Calculated properties

* zircon-type cerium(IV) silicate: r2SCAN0 ΔEf -3.36 eV/atom [measured: formation enthalpy -1972 kJ/mol (powder, 298 K, oxide melt solution calorimetry)]
* Co₂In₉Sr (P6/mmm, No. 191): DFT (r2SCAN) ΔEf -0.15 eV/atom
* N₂ScTa (P6₃/mmc, No. 194): DFT (r2SCAN) ΔEf -1.87 eV/atom
* Sr4As2O (I4/mmm): r2SCANh ΔEf -1.87 eV/atom
* Rb₂Se₂O₅ (rubidium pyroselenite) (P1, No. 1): HSE06+D3 ΔEf -1.31 eV/atom
* As₂CdGe₂ (R3̄m, No. 166): r2SCAN+rVV10 ΔEf 0.02 eV/atom
* Ba₃In₂O₅Te (P4/mmm, No. 123): DFT (r2SCAN) ΔEf -2.30 eV/atom
* Be₁₃La (Fm3̄c, No. 226): DFT (r2SCAN) ΔEf -0.14 eV/atom
* SSc₂Se₂ (Fddd, No. 70): DFT (r2SCAN) ΔEf -2.04 eV/atom
* Ta2Pd3Se8 (Pbam): r2SCAN+rVV10 ΔEf -0.70 eV/atom
* Ir₂O₉Ra₄ (P3̄m1, No. 164): DFT (r2SCAN) ΔEf -1.97 eV/atom
* GeTeZr₂ (P6₃/mmc, No. 194): DFT (r2SCAN) ΔEf -1.02 eV/atom
* SrCa2Rh (Cmcm): DFT (r2SCAN) ΔEf -0.26 eV/atom
* CsCl-type RuZr: DFT (r2SCAN) ΔEf -0.72 eV/atom [measured: formation enthalpy -137 kJ/mol (calorimetry)]
* AgGe₂Sr (Pnma, No. 62): DFT (r2SCAN) ΔEf -0.43 eV/atom
* ordered Mg₀.₂₅Hg₀.₂₅Cd₀.₅Se (I4̄2m, No. 121): r2SCAN+rVV10 ΔEf -0.78 eV/atom
* zinc-blende ZnPo: r2SCAN+rVV10 ΔEf -0.27 eV/atom
* BaUO₄ (barium uranate) (Pbcm, No. 57): DFT (r2SCAN) ΔEf -3.44 eV/atom [measured: formation enthalpy -1994 kJ/mol (compiled experimental value)]
* AsSSe (C2/m, No. 12): vdW-DF-cx ΔEf -0.05 eV/atom
* Cr₄InSe₈ (F4̄3m, No. 216): DFT (r2SCAN) ΔEf -0.78 eV/atom
* PtZnGe (Pnma): DFT (r2SCAN) ΔEf -0.30 eV/atom
* Sc₄Zn (C2/m, No. 12): DFT (r2SCAN) ΔEf -0.13 eV/atom
* AlEuLaO₄ (I4mm, No. 107): DFT (r2SCAN) ΔEf -3.44 eV/atom
* As₂GeK₂ (Ibam, No. 72): hybrid DFT (HSE06) ΔEf -0.45 eV/atom